ordered Mg0.5Zn0.5Rh2O4 (space group F-43m) | PBE | volume per atom: 11.4 Å3/atom
BaPtP (space group P2_13), Sr_Ba center, 1 of 8 replaced | MACE-MPA-0 (machine-learned potential) | substitution energy E_sub: -0.07 eV
Cr, (111) film, about 7 Å thick, with V for the outermost Cr | PBEsol | average distance from each atom to its closest neighbor: 2.327 Å | geometric thickness (center to center of the outermost atoms): 6.233 Å | nearest-neighbour distance from a substitution site to the rest of the slab: 2.298 Å
WGeSi (space group I4mm) | PBE | lowest optical-branch frequency at the BZ center (negative for an imaginary mode): 179.1 cm^-1
ordered AgAsS1.5Se1.5 (space group Cm) | PET-OMat-S (machine-learned potential) | volume per atom: 24.3 Å3/atom
BeZn2S2Se (space group P3m1) | PBEsol | volume per atom: 18.6 Å3/atom
ordered GaSe0.5S0.5, neutral S_Se center in a sheet, cell size N_atoms = 36 | r2SCAN (remark: doubtful) | EA: 3.51 eV
GeSb2Se4, As_Se center (next to 3 Sb) in a sheet, doped with 25% arsenic, biaxially strained in-plane by +2.4% | rev-vdW-DF2 (remark: doubtful) | WF: 5.95 eV
FeSi-type cobalt monosilicide(001) surface, t_film = 11.0 Å | optB86b-vdW | WF: 4.71 eV; vs measured: CoSi (P213): work function 4.87 eV (polycrystal)
ScInAlN3 (space group P-3m1), C_N center (next to 6 In), 1 of 24 replaced | r2SCAN | length of lattice vector a: 3.120 Å | unit cell dimension c: 15.42 Å | doped-site bond distance d_avg, averaged over the 6 nearest neighbours: 2.289 Å | relative variation of the volume per atom: 0.424 %
Fe4Co6MnNi5 (space group Fmmm) | MEAM (force field) | arithmetic mean of the Voigt and Reuss shear moduli: 80.42 GPa | E_VRH: 212.7 GPa | maximum phonon frequency at Γ (simulation cell): 309.0 cm^-1 | ν_VRH: 0.323 | polycrystalline P-wave velocity: 6.014 km s⁻¹ | shear sound speed (polycrystalline): 3.077 km s⁻¹
IrPtAu2 (space group P-6m2), (11-20) surface, 5.5 Å film | r2SCAN | WF: 5.24 eV
VHfS4 (space group P2/m), atomically thin sheet, thickness of 2 layers | PBE+D3(BJ) | average distance from each atom to its closest neighbor: 2.414 Å | geometric thickness (center to center of the outermost atoms): 8.611 Å | mean spacing of neighbouring layers: 5.620 Å
LiAlO2 (space group P41212), (001) surface, 4.7 Å film | HSE06@PBE | theoretical minimum direct band gap: 5.123 eV
HfTaNb2N4 (space group P3m1) | AM05 | density of states within about 0.4 eV of the Fermi energy: 0.236 states/eV per atom
vacancy-ordered double perovskite rubidium hexabromostannate(IV), (111) face, t_film = 12.3 Å | PBE0@PBE | ionisation energy: 7.59 eV
ordered Hg0.5Zn0.5Se (space group P3m1) | Stillinger-Weber (force field) | elastic constant C44: 17.42 GPa | ν_VRH: 0.331 | polycrystalline P-wave velocity: 3.573 km s⁻¹ | shear sound speed (polycrystalline): 1.797 km s⁻¹ | Debye temperature derived from elastic moduli: 204.5 K
Ta2O5 (tantalum(V) oxide) (space group Pmmn), (010) face, t_film = 13.1 Å | HSE06@PBE | ionisation energy: 6.84 eV
zinc blende aluminum monophosphide (space group F-43m) | PBEsol | length of lattice vector a: 5.467 Å; vs measured: a = 5.463 Å
BaZnBO3F (space group P-6) | r2SCAN0 | theoretical energy band gap: 6.31 eV; vs measured: optical gap 5.56 eV (UV cut-off)
ordered Ta0.5Nb0.5Te2.5Se1.5 (space group P1) | PBEsol | theoretical energy band gap: 0.00 eV
In5AlN6 (space group P3m1), neutral N vacancy (site 5 of 6), 36-atom cell, from the pure elements | SevenNet-l3i5 (machine-learned potential) | E_form: 1.70 eV
ordered InAs0.5P0.5 (space group P3m1) | PBE | elastic constant C44: 22.56 GPa | ν_VRH: 0.282 | polycrystalline P-wave velocity: 4.223 km s⁻¹ | shear sound speed (polycrystalline): 2.326 km s⁻¹ | Debye temperature derived from elastic moduli: 254.2 K
B3 magnesium selenide(110) surface, t_film = 16.8 Å | PET-OMAD-S (machine-learned potential) | specific surface energy: 0.48 J m⁻²
W2MoN3 (space group P-6m2) | PBEsol | lowest optical-branch frequency at the BZ center (negative for an imaginary mode): 84.59 cm^-1
VFe(110) surface (space group Pm-3m), t_film = 8.0 Å | AM05 | WF: 4.18 eV
MgZn5O6(10-10) surface (space group P31m), t_film = 4.9 Å | HSE06@PBE | EA: 4.06 eV
BeCdZn2S4 (space group P3m1) | PBEsol | length of lattice vector a: 3.761 Å | unit cell dimension c: 12.54 Å
MnCoP (space group Pnma) | LDA | theoretical energy band gap: 0.00 eV
delafossite copper(I) gallium oxide(11-20) surface (space group R-3m), t_film = 5.9 Å | PBEsol | specific surface energy: 1.04 J m⁻²
ordered SnS1.75Se0.25 (space group Cm) | PBE+D3 | formation energy from the elements: -0.42 eV per atom
ordered Sn0.0625Ge0.0625Si0.875 (space group P-42m), neutral Va_Si center (site 5 of 5), 32-atom cell, μi = μi(pure element) | PET-OMat-S (machine-learned potential) | E_form: 3.57 eV